Calculated properties

formula  space group  system  functional  remark  result  experiment
Ge₂Si  Imm2  -  GGA-PBE  -  hole conductivity effective mass (directional harmonic mean) 0.092 m0  -
VTaAs₂Br₂  -  atomically thin sheet, in-plane strain: +1%, biaxial  PET-OMat-S (machine-learned potential)  -  strain energy 1.452 meV atom⁻¹; average in-plane stress σ_2D (+ tensile, − compressive) 0.692 N/m  -
FeMo2  P-3m1  P-3m1 order with 42% unlike pairs  vdW-DF-cx  -  volume 14.1 Å³ per atom  -
Al₂Ge₄O₁₁  P1̄  -  r2SCAN+D3(BJ)  -  hole conductivity effective mass (directional harmonic mean) 3.293 m0  -
Ru4GeSi3  R3  +1% biaxial strain in the (0001) plane  GGA-PBEsol  -  strain energy 3.668 meV atom⁻¹; mean in-plane stress σ_∥ (positive = tensile) 4.350 GPa  -
Pt₂Ni₃Ge₂Si₃  P3m1  -  TPSS  -  electronic density of states near the Fermi level (within about 0.2 eV) 0.451 states/eV per atom  -
Ti₂VCN₂  P3m1  -  PET-OMAD-S (machine-learned potential)  -  formation enthalpy -1.45 eV per atom  -
CdHgBr4  -  sheet  GGA-PBEsol  -  computed E_g^dir 2.242 eV  -
PbCdTe2  R-3m  -0.75% biaxial strain in the (0001) plane  GGA-PBEsol  -  volume 29.9 Å³ per atom  -
iridium  -  -  WC  -  electronic density of states near the Fermi level (within about 0.2 eV) 0.925 states/eV per atom; average v_F 7.811 10⁵ m/s; shear modulus (VRH average) 239.4 GPa; E_Hill 593.6 GPa; elastic modulus C11 636.2 GPa; elastic modulus C12 252.1 GPa  shear modulus 214 GPa, Young's modulus 527 GPa (dynamic), C11 580 GPa (fcc, 298 K), C12 249 GPa (fcc)
CuZn₃Sn₂  Pmm2  +0.5% isotropic strain within the (100) plane  SevenNet-0 (machine-learned potential)  -  volume 19.5 Å³ per atom  -
Cs₄SnPI₃  P6̄m2  -  GGA-PBEsol  -  volume 54.0 Å³ per atom  -
PbZrTe₃  P4mm  -  GGA-PBE  -  formation enthalpy -0.44 eV per atom  -
Bi₂RuFeO₆  R3  uniaxial strain ∥ [0001]: +1.2%  MACE-MPA-0 (machine-learned potential)  -  strain energy 0.479 meV atom⁻¹; stress along the uniaxial loading direction (positive for tension) 1.015 GPa  -
h-magnesium oxide  P6₃/mmc  under uniaxial strain of +2.25% in the [0001] direction, other dimensions fixed  GGA-PBE  without LO-TO splitting  highest Γ-point phonon frequency 498 cm^-1  unstrained MgO (rocksalt, Fm-3m): highest zone-centre phonon 396 cm⁻¹ (single crystal, 300 K, infrared spectroscopic ellipsometry)
CsLi₂Sb  Fm3̄m  -  GGA-PBEsol  -  hole conductivity effective mass (directional harmonic mean) 0.209 m0; elastic modulus C11 60.46 GPa; elastic modulus C12 4.35 GPa; elastic modulus C44 -5.61 GPa  -
W₂CoCu  P4/mmm  -  WC  -  electronic density of states near the Fermi level (within about 0.2 eV) 0.868 states/eV per atom; average v_F 3.629 10⁵ m/s  -
CaCdFe₄O₈  R3m  at the lattice parameters of CaZnFe₄O₈  GGA-PBE  -  net magnetic moment μ 0.57 μB/atom  -
TaRuRhCo  Pmmm  -  r²SCAN  -  electronic density of states near the Fermi level (within about 0.2 eV) 0.822 states/eV per atom; average v_F 4.044 10⁵ m/s  -
IrAl5  R-3c  +1.6% biaxial strain in the (0001) plane, other dimensions held  GGA-PBEsol  -  electronic density of states near the Fermi level (within about 0.4 eV) 0.438 states/eV per atom; strain energy 7.625 meV atom⁻¹; mean in-plane stress σ_∥ (positive = tensile) 4.898 GPa  -
Ca₂HfZrO₆  Fm3̄m  -  GGA-PBEsol  -  D_calc 5.445 g cm⁻³; mean distance to the closest neighbouring atom 2.204 angstrom; a-axis length 8.163 angstrom; average of the 12 shortest interatomic distances from the Ca site 2.886 angstrom  -
AuI  P42/ncm  -  LDA  -  volume 29.5 Å³ per atom  volume 32.48 Å³/atom (diffraction)
CdHgSSe  P3m1  -  HSE06  -  computed E_g^dir 0.505 eV  -
SnGeSi  Imm2  -1.6% isotropic strain within the (100) plane  GGA-PBEsol  -  volume 24.7 Å³ per atom  -